DFT results

| Crystal | Symmetry | System | Theory | Mean atomic volume [Å³ per atom] | experiment |
|---|---|---|---|---|---|
| Cr9W4 | R-3m, rhombohedral | under biaxial strain of -0.8% in the (0001) plane | MACE-MPA-0 (machine-learned potential) | 13 | - |
| Mg4SSe3 | Amm2, orthorhombic | - | r²SCAN | 25 | - |
| NiPtAl12 | P-1 | - | HSE06 | 15 | - |
| OSc2Y6 | Fm-3m, cubic | - | MACE-MPA-0 (machine-learned potential) | 27 | - |
| PtW3 | Pm-3n, cubic | under biaxial strain of +1% in the (001) plane | r²SCAN | 16 | - |
| Pt3W | Pm-3n, cubic | - | r²SCAN | 16 | - |
| Nb3Rh | Pm-3n, cubic | - | LDA | 16 | volume = 16.73 Å³/atom (diffraction) |
| ilmenite-type ZnTiO3 | R-3 | - | rigid-ion Morse (force field) | 10 | - |
| Au3Ca2In2Pd | P3m1, trigonal | under 1 GPa | PBEsol+SOC | 21 | - |
| ZrPd2Ge3 | I4/mmm | - | r²SCAN | 18 | - |
| In2P4SnZn | Amm2, orthorhombic | - | r²SCAN | 24 | - |
| AlFe3 | I4/mmm, tetragonal | - | GGA-PBEsol | 11 | - |
| Bi2GeTe4 | R-3m, rhombohedral | under uniaxial strain of -2.4% in the [11-20] direction | rVV10 | 34 | unstrained Bi2GeTe4 (R-3m): volume = 29.61 Å³/atom (diffraction) |
| HfI2O | R3m, rhombohedral | under 1.5 GPa | PET-OMAD-S+D3(BJ) (machine-learned potential) | 22 | - |
| Ir8Ni | I4/mmm, tetragonal | - | LDA | 13 | - |
| CdCu2S4Si | C2, monoclinic | - | r²SCAN | 19 | CdCu2S4Si (Pmn21): volume = 19.24 Å³/atom (diffraction) |